Q: What does PBE+D3(BJ) give for a niobium atom occupying a silicon lattice site in Al2ZnSiO6 in P-3m1, no. 164 (1 in 4)?
A: The lattice parameter along the a axis is 2.984 Å, the unit cell dimension c is 13.47 Å, the average of the 6 shortest interatomic distances from the doping site is 2.089 Å and the volumetric strain based on volume per atom is 1.751 %.

Task: estimate the DFT-PBEsol result for HfSiO4 in Cmmm, no. 65.
Answer: lattice parameter along the a axis 6.329 Å, b-axis length 6.501 Å, unit cell dimension c 2.945 Å, D_calc 7.414 g/cm3, mean nearest-neighbor separation 1.848 Å and minimum nearest-neighbour distance 1.768 Å
In the lab, HfSiO4 (hafnon, I41/amd) shows a density of 6.976 g/cm³ (X-ray).

Q: What does rev-vdW-DF2 give for TiHfSe4 in P-3m1?
A: The lattice parameter along the a axis is 3.634 Å.

Q: What does DFT (LDA) give for spinel Cr2CuSe4?
A: The lattice parameter along the a axis is 10.09 Å.
As measured, Cr2CuSe4 (Fd-3m) has a = 10.335 Å (powder, X-ray diffraction).

Q: What does PBE+D3(BJ) give for CuSb2GaTe5 in P3m1, no. 156?
A: The lattice parameter along the a axis is 4.127 Å and the unit cell dimension c is 16.32 Å.

Task: estimate the r2SCAN+D3(BJ) result for a bromine atom occupying a sulfur lattice site in TiSSe in P-3m1, no. 164 (1 in 8).
Answer: lattice parameter along the a axis 3.477 Å, unit cell dimension c 11.89 Å, average of the 3 shortest interatomic distances from the doping site 2.662 Å and volumetric strain based on volume per atom 1.972 %

Task: estimate the DFT-PBEsol result for a phosphorus atom occupying a carbon lattice site (next to 4 Si) in ordered Sn0.5Si1.5GeC in R3m, no. 160 (12.5% P).
Answer: lattice parameter along the a axis 3.676 Å, unit cell dimension c 35.86 Å, average of the 4 shortest interatomic distances from the doping site 2.447 Å and volumetric strain based on volume per atom 3.788 %

Q: What does DFT-PBEsol give for GaAl2P3 in P3m1?
A: The lattice parameter along the a axis is 3.862 Å and the unit cell dimension c is 9.456 Å.

Task: estimate the DFT-PBEsol result for Al3NbTi2 in P-3m1, no. 164.
Answer: lattice parameter along the a axis 4.508 Å and unit cell dimension c 5.486 Å

Task: estimate the DFT-PBE result for cubic PbCsBr3 in Pm-3m, no. 221.
Answer: lattice parameter along the a axis 6.006 Å, D_calc 4.445 g/cm3, mean nearest-neighbor separation 3.252 Å and mean Br–neighbor distance (2 nearest neighbors) 3.003 Å
Experiment gives it a = 5.874 Å (perovskite, high-temperature form). Experiment gives PbCsBr3 (orthorhombic, Pnma) a density of 4.87 g/cm³ (300 K).

Task: estimate the DFT-PBE result for a (111) film of Ni3Fe (about 8 Å thick).
Answer: lattice parameter along the a axis 5.008 Å, mean nearest-neighbor separation 2.451 Å and thickness excluding van der Waals radii 6.077 Å

Q: What does DFT-PBE give for Sb substituting for Pb in SiPb in P63mc (1 in 18)?
A: The lattice parameter along the a axis is 4.426 Å, the unit cell dimension c is 7.271 Å, the average of the 4 shortest interatomic distances from the doping site is 2.676 Å and the volumetric strain based on volume per atom is -0.174 %.